Co6Ga5Al in Cmmm by DFT (r2SCAN) => mean atomic volume 11.5 Å³ per atom
Zn₂LaGeP in Cmcm by v2-sregTM => near-Fermi-level density of states (DOS, window half-width ≈ 0.2 eV) 0.233 states/eV per atom
VLuPO in Pmma, +1% equibiaxial strain in (100) by hybrid DFT (HSE06) => a 5.602 Å, b 4.152 Å, c 5.998 Å, volumetric mass density 6.497 g/cm³, nearest-neighbor distance averaged over all atoms 2.256 Å, minimum first-shell distance around Lu 2.121 Å
ordered Mg₀.₄Hg₀.₆S₀.₈Se₀.₂ in I4̄m2 by TASK => hole effective mass (harmonic mean over directions) 0.498 m0
CdCu₂SiTe₄ in C2 by hybrid DFT (HSE06) => lowest photon energy hν with α ≥ 10 μm⁻¹ 2.118 eV, reflectivity R(λ = 589 nm) 30.98 %, n at 589 nm 3.448, k (589 nm) 0.446, n at 193 nm 1.919, k (193 nm) 2.143
Hg₅MgS₃Te₃ in P3m1 by MS2 => mean atomic volume 29.9 Å³ per atom
CoSn in C2/m by MACE-MPA-0 (machine-learned potential) => enthalpy of formation -0.07 eV per atom; vs expt.: CoSn (P6/mmm): formation enthalpy = -7 kcal/mol, or -0.152 eV/atom (298 K)
CrLiTe₂ in P3̄m1 by PET-OMat-S (machine-learned potential) => Voigt–Reuss–Hill shear modulus 34.58 GPa, E_Hill 81.62 GPa, stiffness matrix element C11 85.93 GPa, stiffness matrix element C12 21.97 GPa, stiffness matrix element C13 18.72 GPa, stiffness matrix element C33 92.29 GPa
CTe₂ in Pa3̄ by rVV10 => incompressibility 11 GPa
CdPb₃Se₄ in R3̄m by r2SCAN+rVV10 => incompressibility 59 GPa
AgCs₃H₄ in Imm2 by hybrid DFT (HSE06) => mean atomic volume 26.0 Å³ per atom
Ti4ZrSe10 in P-3m1 by r2SCAN+D3(BJ) => near-Fermi-level density of states (DOS, window half-width ≈ 0.4 eV) 0.280 states/eV per atom
langasite-type Ca₃Al₃Si₂TaO₁₄ by r2SCANh => computed minimum direct energy gap 6.271 eV
RuTlRbF₆ in F4̄3m by SOGGA11 => magnetic moment per atom 0.22 μ_B/atom
ordered MgYRh₂Sn₀.₅Si₁.₅ in P1̄, ordered P1̄ structure with 42% unlike-atom pairs by vdW-DF2 => near-Fermi-level density of states (DOS, window half-width ≈ 0.4 eV) 0.463 states/eV per atom
TaZrMg₂N₄ in Imma, ordered Imma structure with 62% unlike-atom pairs by HSEsol+SOC => near-Fermi-level density of states (DOS, window half-width ≈ 0.4 eV) 0.118 states/eV per atom
SnPb₃Se₄ in C2/m, under 3 GPa by vdW-DF-cx => mean atomic volume 27.6 Å³ per atom
La2Pt2CuAuZn4 in P-4m2, +2.25% uniaxial strain along [110], other dimensions held by DFT (r2SCAN) => nearest-neighbor distance averaged over all atoms 2.697 Å, minimum first-shell distance around Cu 2.559 Å, maximum distance from Cu to its first-shell neighbors 2.559 Å
Ir₃Fe in Pm3̄m, +1.5% strain applied along the [110] axis by PBEsol+SOC => computed Eg 0.00 eV
Au3BiO6 in Cmmm, on the lattice of Cu3BiO6 by DFT-PBEsol => near-Fermi-level density of states (DOS, window half-width ≈ 0.2 eV) 0.431 states/eV per atom
KNaMnH6 in P4/nmm by rMGGAC (remark: doubtful) => hole effective mass (harmonic mean over directions) 2.241 m0
Cl in Cmce, +0.75% strain applied along the [100] axis by HSE06+D3 => a 6.790 Å, b 4.445 Å, c 8.402 Å, volumetric mass density 1.857 g/cm³, nearest-neighbor distance averaged over all atoms 1.971 Å, minimum first-shell distance around Cl 1.971 Å; vs expt.: Cl (Cmce): a = 6.145, b = 4.395, c = 8.154 Å (22 K, diffraction, on the paper's own axes); unstrained Cl2 (solid, Cmce): density = 2.03 g/cm³ (solid state)
Pd₃CoFe₄ in P4/mmm by DFT (r2SCAN) => magnetic moment per atom 1.92 μ_B/atom
Mg2Be2Zn3S7 in Cm by GW (G0W0@r2SCAN) => computed Eg 4.55 eV